First-principles data

When W2As3 (C2/m) is calculated with GGA-PBE, the shortest distance from W to its first shell of neighbours is 2.543 Å and the longest distance from W to its first shell of neighbours is 2.889 Å.
When Nb2O8TaTi (Pm, #6) (biaxially strained by -1.6% in the (010) plane) is calculated with GGA-PBEsol, the volume is 11.2 Å³/atom.
We ran GGA-PBE on O8TaW3 (Pmmm, #47) ((100) in-plane biaxial strain of -2.25%, no out-of-plane cell relaxation) and found that its mean distance to the nearest neighbour is 1.957 Å, its shortest distance from W to its first shell of neighbours is 1.945 Å and its longest distance from W to its first shell of neighbours is 2.037 Å.
We ran GLLB-SC on β-SeSn (under uniaxial strain of -1% in the [100] direction) (remark: doubtful: the k-points may have missed a band edge, or a crossing of bands) and found that its theoretical band gap is 0.83 eV. Experiment gives unstrained SeSn (orthorhombic Pnma layered) a band gap of 0.94 eV (powder, 300 K, diffuse reflectance).
When KO6Ti2Y (Amm2, #38) is calculated with r²SCAN, the density is 4.518 g/cm³, the mean distance to the nearest neighbour is 2.018 Å, the lattice constant a is 7.711 Å, the lattice constant b is 5.486 Å, the lattice constant c is 5.556 Å and the mean distance from the Ti site to its 6 nearest neighbours is 1.958 Å.
When NbVO5 (Cm) (+3% biaxial strain in the (001) plane) is calculated with rev-vdW-DF2, the hole mass (harmonic mean over directions) is 2.305 m_e.
When ordered Mg0.5Zn0.5O (Cmmm, #65) (biaxially strained by +0.8% in the (001) plane) is calculated with HSE06@PBE, the theoretical smallest direct gap is 3.688 eV. As measured, Mg0.5Zn0.5O (alloy, P63mc) has a band gap of 4.5 eV (film).
When AsBeLi (P4/nmm, #129) (fixed LiCoAs cell) is calculated with GGA-PBE, the mean distance to the nearest neighbour is 2.435 Å and the mean distance from the Be site to its 12 nearest neighbours is 2.605 Å.
We ran r²SCAN on NTiW (P31m, #157) (biaxially strained by +2.4% in the (0001) plane) and found that its density of states within about 0.2 eV of the Fermi level is 0.441 states/eV per atom.
When CGeSi4 (Cm, #8) is calculated with PET-MAD-S 1.6 (machine-learned potential), the volume is 16.7 Å³/atom.
When La5Si3 (I4/mcm, #140) is calculated with MACE-MPA-0 (machine-learned potential), the volume is 27.7 Å³/atom. Experimentally, La5Si3 (I4/mcm) has a volume of 28.05 Å³/atom (diffraction).
When PdAuSn2 (P-3m1) is calculated with BLYP, the energy of formation is -0.29 eV/atom.
When Sc2InB2N5 (Immm) (at 6 GPa) is calculated with GGA-PBEsol, the volume is 9.5 Å³/atom.
When HfO2PbS (P4/mmm, #123) (at 3 GPa) is calculated with HSE, the theoretical smallest direct gap is 1.900 eV.
We ran PBE+U on Na2La2Cr3O10 (Immm) and found that its largest spin moment on one atom is 2.320 μB.
When Cu3Ni3Sn2 (Pm, #6) is calculated with r²SCAN, the density of states within about 0.2 eV of the Fermi level is 0.467 states/eV per atom.
When Mo2N3W (Cmc21, #36) (biaxially strained by +1.5% in the (001) plane) is calculated with r²SCAN, the lattice constant a is 2.887 Å, the lattice constant b is 15.04 Å, the lattice constant c is 5.669 Å, the density is 11.28 g/cm³, the mean distance to the nearest neighbour is 2.174 Å and the shortest distance from Mo to its first shell of neighbours is 2.182 Å.
We ran r²SCAN on Ag4Bi (Ccce, #68) (at 0.5 GPa) and found that its lattice constant a is 5.656 Å, its lattice constant b is 15.21 Å, its lattice constant c is 4.950 Å, its density is 9.987 g/cm³, its mean distance to the nearest neighbour is 2.841 Å and its shortest distance from Ag to its first shell of neighbours is 2.812 Å.
When B-O5Ta2 is calculated with r²SCAN, the lattice constant a is 12.85 Å, the lattice constant b is 4.873 Å, the lattice constant c is 5.542 Å, the density is 8.714 g/cm³, the mean distance to the nearest neighbour is 1.896 Å and the β of the conventional cell is 103.8 °. In experiments on it, a = 12.785, b = 4.854, c = 5.528 Å (X-ray powder diffraction, on the paper's own axes). In experiments on O5Ta2 (phase not stated), the density is 8.2 g/cm³ (printed as specific gravity).
When CoNi3Si8 (R-3m, #166) is calculated with GGA-PBE (remark: doubtful: the result may have an error that comes from the set-up or the analysis), the longest distance from Si to its first shell of neighbours is 2.699 Å.
We ran DFT-LDA on AgIrO3 (Fd-3m, #227) and found that its density is 9.446 g/cm³, its mean distance to the nearest neighbour is 2.028 Å, its lattice constant a is 9.930 Å and its mean distance from the Ir site to its 6 nearest neighbours is 1.925 Å.
We ran GGA-PBE on CaMg2As2 (P-3m1) and found that its elastic constant C13 is 24.75 GPa, its elastic constant C33 is 85.76 GPa, its elastic constant C44 is 38.26 GPa, its Poisson's ratio (Hill average) is 0.211, its longitudinal speed of sound in a polycrystal is 5.418 km/s and its transverse speed of sound in a polycrystal is 3.278 km/s.
When Ge3MoSi5W3 (Cm, #8) (under uniaxial strain of +0.8% in the [001] direction) is calculated with GGA-PBE, the density of states within about 0.4 eV of the Fermi level is 0.182 states/eV per atom, the energy relative to the unstrained cell is 1.086 meV/atom and the uniaxial stress, positive in tension is 3.111 GPa.
When hexagonal CrSi2 (under uniaxial strain of +1.2% in the [0001] direction) is calculated with r²SCAN, the hole mass (harmonic mean over directions) is 1.177 m_e, the energy relative to the unstrained cell is 2.037 meV/atom and the uniaxial stress, positive in tension is 4.655 GPa. When unstrained CrSi2 (C40, P6222) is measured, the hole mass is 5 m_e (density-of-states, approximate).
We ran rigid-ion Morse (force field) on O8SiTiZr2 (Cmmm, #65) (under uniaxial strain of -3% in the [100] direction) and found that its volume is 10.9 Å³/atom.
We ran PET-OMAD-S (machine-learned potential) on LiZnNbO4 (P4122) (+0.8% uniaxial strain along [001]) and found that its energy relative to the unstrained cell is 0.181 meV/atom and its uniaxial stress, positive in tension is 0.688 GPa.
We ran r²SCAN+D3(BJ) on Ba6GaN5 (P63/mcm, #193) and found that its bulk modulus is 58 GPa.
When In3GaTe2Se2 (P3m1) is calculated with HSE03, the theoretical band gap is 0.67 eV.
When HP3-S2Si is calculated with PBEsol+D3, the theoretical smallest direct gap is 2.473 eV.
When NdSe (Fm-3m, #225) (fixed NdTe cell) is calculated with GGA-PBE, the density of states within about 0.2 eV of the Fermi level is 2.825 states/eV per atom, the mean Fermi velocity is 0.779 10⁵ m/s, the spin polarisation near the Fermi level is 91.61 % and the largest spin moment on one atom is 3.373 μB. Experiment gives unstrained NdSe (cubic, Fm-3m) an ordered moment of 1.57 μB (for Nd, 4.2 K).
When GaInMg (I-4m2, #119) is calculated with PET-MAD-S 1.6 (machine-learned potential), the volume is 24.1 Å³/atom.
We ran PET-OMat-S (machine-learned potential) on Ni3Pd3Sn2 (Pm, #6) and found that its volume is 14.8 Å³/atom.